Computed values

Crystal, Space group, Case, Theory, Remark, Result, experimental value
ordered In0.5Al0.5P, Pmn21, -, HSE06, -, calculated min. direct gap 2.26 eV, "In0.5Al0.5P (alloy, F-43m): smallest direct gap 2.69 eV (film, 5 K)"
K2Zn2PdO4, Pbam, -, r2SCAN, -, magnetic moment 0.0 Bohr magnetons per atom, -
ZnCu2O2, P3121, -, r2SCAN, -, density 6.16 g/cm3; E_compound − E_competing phases 130 meV/atom; cohesive energy of the solid 3.82 eV per atom, -
Fe3As, Cmcm, elements: metals, r2SCAN, -, formation energy of the most stable exchange antisite pair 1.50 eV, -
Na2P, P-6m2, -, r2SCAN, -, density 1.79 g/cm3; E_compound − E_competing phases 62 meV/atom; cohesive energy of the solid 2.27 eV per atom; DOS at EF 0.16 per eV per atom, -
Zr11Ge5O32, P-4, -, PBEsol, -, cell volume per atom 11 Å^3/atom, -
Ta3La8PbO21(111) surface, C2/m, -, r2SCAN, may be polar, surface energy γ 1.0 J/m², -
BaPb26Se27, Fm-3m, -, HSEsol, -, cell volume per atom 29 Å^3/atom, -
Mo2Nb3Si3C(10-10) surface, P63/mcm, -, r2SCAN, -, vacuum work function 4.8 eV, -
Cd3TeS2, Fdd2, -, r2SCAN+rVV10, -, magnetic moment 0.0 Bohr magnetons per atom, -
VFeCo2, P4/mmm, -, r2SCAN, -, spin polarization of the current (negative for minority spin) -61 %; minimum plasma energy ħω_p over all directions 4.21 eV; ħω_p (largest principal component) 5.05 eV; resistivity–mean free path product 9.0 10⁻¹⁶ Ω m²; (ρλ)_min (best transport axis) 7.9 10⁻¹⁶ Ω m²; ρ × λ (worst-case axis) 12.5 10⁻¹⁶ Ω m², -
TiK2GeSi2O9, P21/m, -, r2SCAN+U, -, magnetic moment 0.0 Bohr magnetons per atom, -
Co31Pt9Cu6Ge2, P3m1, (0001) surface, PET-MAD, -, machine learning force field (MLFF) energy of nondissociative CH4 adsorption at MLFF-relaxed geometries -0.15 eV, -
Cs4GeSiAs4, I222, -, r2SCAN, -, cell volume per atom 37 Å^3/atom, -
MgTe (magnesium telluride), F-43m, (110) surface, r2SCAN+rVV10, -, IP 6.1 eV, -
Tl2HgCdInTa3O14, P-1, -, r2SCAN+rVV10, -, formation energy from the elements -2.1 eV per atom, -
In2Se3 (indium(III) selenide), Cc, -, r2SCAN+rVV10, -, magnetic moment 0.0 Bohr magnetons per atom, -
Hf2O9As2, Cmce, -, HSE06, -, calculated min. direct gap 6.12 eV; calculated Eg^SOC 6.11 eV, -
Al12Cd4BaSe9S12, Fmm2, "neutral V_Cd center, Cd-rich", r2SCAN+rVV10, -, defect formation enthalpy ΔHf 0.0 eV, -
BiLaNaSb3O11, P23, -, r2SCAN, -, shear modulus G 59 GPa; Young's modulus E 154 GPa, -
HoNi4Tl, F-43m, (100) surface, r2SCAN, -, adsorption energy of intact NH3 (r²SCAN) -1.05 eV, -
AlBeZnLiS4(102) surface, I-4, -, r2SCAN, -, surface energy γ 0.7 J/m², -
CdTe2, Pa-3, -, r2SCAN+rVV10, -, shallow-donor binding energy in the hydrogenic effective-mass approximation 10.1 meV; effective donor Bohr radius aD 33.8 Å; static permittivity εs in the screened Coulomb potential of a point charge 21.0, -
AlPd2O6, P2/m, -, r2SCAN, -, magnetic moment 0.1 Bohr magnetons per atom, -
SnZnHgCuLi3SiS8, P1, -, r2SCAN, -, formation energy from the elements -0.9 eV per atom, -
TcScC2, R3m, -, r2SCAN, -, formation energy from the elements -0.3 eV per atom, -
La3CBi(112) surface, Pnma, -, r2SCAN, -, surface energy γ 0.7 J/m², -
K2GeO3, Cmc21, -, HSE06, -, cell volume per atom 18 Å^3/atom, -
HgSn11C24O48, C2, -, r2SCAN+rVV10, -, magnetic moment 0.0 Bohr magnetons per atom, -
ordered Sn0.125Ge0.875, P-43m, -, HSE06, -, calculated min. direct gap 0.12 eV; calculated Eg^SOC 0.00 eV; density 5.34 g/cm3; E_compound − E_competing phases 35 meV/atom, "Sn0.125Ge0.875 (alloy, Fd-3m): band gap 0.44 eV (film, 295 K, micro-photoluminescence peak of the direct band-edge emission)"
Si2As2H7, P-1, -, r2SCAN, -, ion-clamped dielectric constant (r²SCAN) 3.39, -
SnSc2MgN4, I4/mmm, -, r2SCAN, -, shear modulus G 145 GPa; Young's modulus E 349 GPa, -